First-principles data

Sr2Cu2CoO2S2 (I4/mmm) | LDA | density of states within about 0.4 eV of the Fermi level: 0.415 states/eV per atom | spin polarisation near the Fermi level: -67.79 % | largest spin moment on one atom: 1.624 μB; vs experiment: ordered moment 3.81 μB (for Co, powder neutron diffraction)
PtRh2S4 (I41/amd), Bi substituting for S, 1 in 16 | r²SCAN+SOC | density of states within about 0.4 eV of the Fermi level: 0.481 states/eV per atom
Zr2InC (R-3m) | mTASK | density of states within about 0.4 eV of the Fermi level: 0.271 states/eV per atom
mitrofanovite Pt3Te4 (R-3m), Y substituting for Pt (next to 6 Te), 1 in 21 | PBEsol | density of states within about 0.4 eV of the Fermi level: 0.369 states/eV per atom
HfWTi2O8 (P-4m2), point defect Mo_W, 1 in 4 | r2SCAN | density of states within about 0.4 eV of the Fermi level: 0.195 states/eV per atom
TiNi7 (P-6m2) | GAM | density of states within about 0.4 eV of the Fermi level: 1.242 states/eV per atom | spin polarisation near the Fermi level: -48.00 % | largest spin moment on one atom: 0.631 μB
Zr8ZnN4 (P-1), point defect Zn_i⁰, 26-atom cell | HSE06 | density of states within about 0.4 eV of the Fermi level: 0.347 states/eV per atom
La2Au4Ga3Al (C222) | r²SCAN-L | density of states within about 0.4 eV of the Fermi level: 0.507 states/eV per atom
CrNi14Ga (P4/mmm), point defect Ga_Ni⁰ (site 2 of 5), 32-atom cell | r2SCAN | density of states within about 0.4 eV of the Fermi level: 1.034 states/eV per atom | spin polarisation near the Fermi level: -39.04 % | net spin moment of the cell: 19.65 μB | largest spin moment on one atom: 2.632 μB
Zr4As3 (I-43d), point defect Zr_i⁰, 28-atom cell | LDA | density of states within about 0.4 eV of the Fermi level: 0.600 states/eV per atom
Zr4NbC5 (R-3m) | SG4 | density of states within about 0.4 eV of the Fermi level: 0.239 states/eV per atom
D019 WCo3, point defect Re_W, 1 in 6 | HSE06 | density of states within about 0.4 eV of the Fermi level: 0.441 states/eV per atom | spin polarisation near the Fermi level: 26.28 % | net spin moment of the cell: 15.76 μB | largest spin moment on one atom: 1.217 μB
Pd6NiCu (P4/mmm) | r2SCAN | density of states within about 0.4 eV of the Fermi level: 1.085 states/eV per atom | spin polarisation near the Fermi level: -37.68 % | largest spin moment on one atom: 1.082 μB
hexagonal pentatitanium trisilicide, point defect Cu_Ti (15-fold site), 1 in 20 | HSEsol | density of states within about 0.4 eV of the Fermi level: 0.412 states/eV per atom
Ca3Hg2AsP3 (Cm) | LDA | density of states within about 0.4 eV of the Fermi level: 0.113 states/eV per atom
WIrCo2 (Ama2), Mn substituting for Co (next to 6 Co, 2 Ir and 4 W), 1 in 16 | HSE06 | density of states within about 0.4 eV of the Fermi level: 0.335 states/eV per atom | spin polarisation near the Fermi level: 30.83 % | largest spin moment on one atom: 3.463 μB
TiAgAl2 (I-4m2) | LDA | density of states within about 0.4 eV of the Fermi level: 0.817 states/eV per atom
ScIr2Ga4 (R-3m) | AM05 | density of states within about 0.4 eV of the Fermi level: 0.458 states/eV per atom
ScPd14Au (P4/mmm), point defect Vac_Pd⁰ (site 3 of 5), 32-atom cell | HSE06 | density of states within about 0.4 eV of the Fermi level: 0.905 states/eV per atom
Sc5SbTe5 (P-1) | HISS | density of states within about 0.4 eV of the Fermi level: 0.323 states/eV per atom
Sr2Au3Al6 (P31m) | r2SCAN | density of states within about 0.4 eV of the Fermi level: 0.389 states/eV per atom
ordered Ba0.75Sr0.25 (P-6m2) | HSE06 | density of states within about 0.4 eV of the Fermi level: 1.475 states/eV per atom
Sr2Rh5Ge4 (Fmmm), point defect Sn_Ge, 1 in 12 | PBEsol | density of states within about 0.4 eV of the Fermi level: 0.379 states/eV per atom
Y6CSe3S2 (C2/m) | BEEF-vdW | density of states within about 0.4 eV of the Fermi level: 0.365 states/eV per atom